Calculated properties

compound	symmetry	system	method	remark	ε(0)	expt.
K₂Na₃F₅	I4/mmm	-	r2SCAN meta-GGA	-	10.6	-
YAgO₂	P6₃/mmc	+3.6% equibiaxial strain in (0001), other strain components zero	DFT (PBE)	-	13.4	-
wurtzite boron phosphide	-	at 10 GPa	DFT-LDA	-	9.4	BP (F-43m) at ambient pressure: static permittivity 11
GeSiN₂O	Cm	-	DFT (PBEsol)	-	6.9	-
Ga2AlPAs2	I-4m2	-	DFT (PBEsol)	doubtful	13.4	-
cubic strontium fluoride	Fm3̄m	at 8 GPa	PBE+D4	-	5.9	SrF2 (fluorite, Fm-3m) at ambient pressure: static permittivity 6.4647 (298 K)
Ga₄P₃As	Amm2	uniaxial strain ∥ [100]: +2.25%	DFT (PBEsol)	doubtful	13.5	-
CdZn₂S₂Se	I4̄m2	uniaxially strained by +2% along [100], zero transverse strain	DFT (PBEsol)	doubtful	10.2	-
ZrSiC₂	P6₃mc	-	DFT (PBEsol)	doubtful	20.0	-
CdZn3Te4	P-43m	-	DFT (PBEsol)	doubtful	11.9	-
zinc-blende GaP	F-43m	-	DFT (PBEsol)	-	12.7	static permittivity 11.1 (zincblende, 300 K)
TiSi5C6	P3m1	-	DFT (PBE)	doubtful	13.9	-